DFT results

r²SCAN predicts that BeSnP2 (I-42d) has an atomic volume of 20 Å³/atom.

r²SCAN predicts that Ag2ZnTiS4 (I-4) has an atomic volume of 22 Å³/atom.

PBEsol predicts that YZnIn2 (C2/m) has an atomic volume of 22 Å³/atom.

rVV10 predicts that ordered SrBr0.75Cl0.25I (P1) has an atomic volume of 40 Å³/atom.

r2SCAN+D3(BJ) predicts that ordered AuBr0.5I0.5 (P-42_1m) (uniaxially strained by -1% along [110]) has an atomic volume of 30 Å³/atom.

LDA gives Mg2GaSi (Amm2) (uniaxially strained by -2.25% along [100]) an atomic volume of 18 Å³/atom.

r²SCAN predicts that TiIrCu (I4mm) has an atomic volume of 14 Å³/atom.

PET-OMat-S (machine-learned potential) gives Sr2BiCl (R-3m) an atomic volume of 37 Å³/atom.

MS2 gives CaSrAgGa (F-43m) an atomic volume of 27 Å³/atom.

PET-MAD-S 1.6 (machine-learned potential) gives AuCd-type MoPt (uniaxially strained by -0.5% along [001]) an atomic volume of 15 Å³/atom.

PET-OMat-S (machine-learned potential) gives Ca4PBr5 (C2/m) an atomic volume of 32 Å³/atom.

TM gives Cs2SeI4 (I4/mmm) (ε_biax = -3% in the (001) plane) an atomic volume of 48 Å³/atom.

HSE06+D3(BJ) predicts that CuSe2O5 (C2/c) (remark: not the ground state) has an atomic volume of 14 Å³/atom. Experimentally, it has a volume of 13.97 Å³/atom (292 K, diffraction).

HSE06 gives BaZn3In (I4mm) an atomic volume of 25 Å³/atom.

r2SCAN+D3(BJ) predicts that Ba4Hf3O10 (I4/mmm) has an atomic volume of 15 Å³/atom.

LDA gives CaZnGe2 (R-3m) an atomic volume of 20 Å³/atom.

PET-OMat-S (machine-learned potential) gives ordered Zn0.25Cd0.75Se0.25S0.5Te0.25 (Cm) an atomic volume of 28 Å³/atom.

r²SCAN predicts that RhPt5 (P2/m) has an atomic volume of 15 Å³/atom.

PBEsol predicts that CoSn (P21/m) (remark: doubtful: it relaxed to a cell whose proportions differ from the given one's by over 8%) has an atomic volume of 16 Å³/atom.

optB88-vdW predicts that RuRh2Ga3 (P4/mmm) has an atomic volume of 14 Å³/atom.

PET-OMat-S (machine-learned potential) predicts that TiCo4Ge3 (I4/mmm) has an atomic volume of 12 Å³/atom.

PBEsol gives rutile SnO2 (P4_2/mnm) (ε_biax = +1.2% in the (110) plane) an atomic volume of 12 Å³/atom. In experiments on unstrained SnO2 (P42/mnm), the volume is 11.92 Å³/atom (diffraction).

OFR2 gives AgGeSiP3 (Cm) an atomic volume of 20 Å³/atom.

SevenNet-l3i5 (machine-learned potential) gives ordered RbMg0.5Cd0.5F3 (Fm-3m) (ε_biax = +0.75% in the (001) plane) an atomic volume of 16 Å³/atom.